DFT results

Compound & Case & Functional & Electron affinity [eV] & measured \\
\hline
GaN & (10$\bar{1}$0) face, 5.5 Å thick & HSE06@PBE & 3.48 & electron affinity = 4.06 eV ((10-10) face, scanning tunnelling spectroscopy in vacuum) \\